- Fr₃FeBr₅ (Ibam): r2SCAN+U+rVV10 μ_Fe 3.54 μ_B
- ScHf₅Co₆ (Cmmm): DFT (r2SCAN) μ_Sc -0.23 μ_B
- CsRb₂MoCl₈ (P2/m): r2SCAN+U+rVV10 μ_Mo 1.45 μ_B
- TiRuPtCu (Pmmm): DFT (r2SCAN) μ_Ti -0.10 μ_B, μ_Ru 0.45 μ_B, μ_Pt 0.07 μ_B, μ_Cu 0.08 μ_B
- Zr₃Fe₈Ga (P3m1): DFT (r2SCAN) μ_Ga -0.10 μ_B
- Ag₇CuF₁₂ (P1̄): r2SCAN+U μ_Cu 0.77 μ_B
- Ca₆In₂NF (Fm3̄m): DFT (r2SCAN) μ_In 0.11 μ_B
- BaLaBi (I4/mmm): r2SCAN+rVV10 μ_Ba 0.05 μ_B, μ_La 0.42 μ_B
- Co2TaAl (Fm-3m): DFT (r2SCAN) μ_Co 1.18 μ_B, μ_Ta -0.09 μ_B [lab value: ordered moment 0.75 μB (for Co)]
- Li2LaCeS4 (P2/m): DFT (r2SCAN) μ_Ce 0.99 μ_B
- MgFeIr4Ga2 (P4/mmm): DFT (r2SCAN) μ_Fe 3.39 μ_B, μ_Ir 0.25 μ_B
- Co₄PdPt₅ (P4/mmm): DFT (r2SCAN) μ_Pd 0.21 μ_B
- VMoF₆ (R3̄): r2SCAN+U μ_V 1.58 μ_B, μ_Mo 1.76 μ_B
- RbTiCl₄ (C2/c): r2SCAN+U+rVV10 μ_Ti 0.82 μ_B
- MnV₃Se₈ (P6₃mc): DFT (r2SCAN) μ_Mn 3.43 μ_B, μ_V 1.36 μ_B
- CrNi₇ (P6̄m2): DFT (r2SCAN) μ_Cr 2.64 μ_B